First-principles data

Compound, Space group, Theory, Result, expt.
strontium magnesium tin selenide (SrMgSnSe₄), "Fdd2, no. 43", B3LYP, unit cell dimension a 22.470 Å; unit-cell parameter b 22.605 Å; cell parameter along the c axis 13.672 Å, "a = 21.76, b = 21.858, c = 13.406 Å (293 K, diffraction, on the paper's own axes)"
cubic tantalum carbide, -, r2SCAN-L, unit cell dimension a 4.476 Å, a = 4.455 Å (face-centred cubic)
otavite (CdCO3), R-3c, r2SCAN0, unit cell dimension a 4.910 Å; cell parameter along the c axis 16.274 Å, "a = 4.92, c = 16.295 Å (powder XRD)"
ulexite (NaCaB₅O₆(OH)₆·5H₂O), -, LDA, "unit cell dimension a 6.413 Å; unit-cell parameter b 8.440 Å; cell parameter along the c axis 12.402 Å; interaxial angle alpha 105.04 deg; β angle 90.77 deg; unit cell angle ∠(a, b) 107.71 deg", -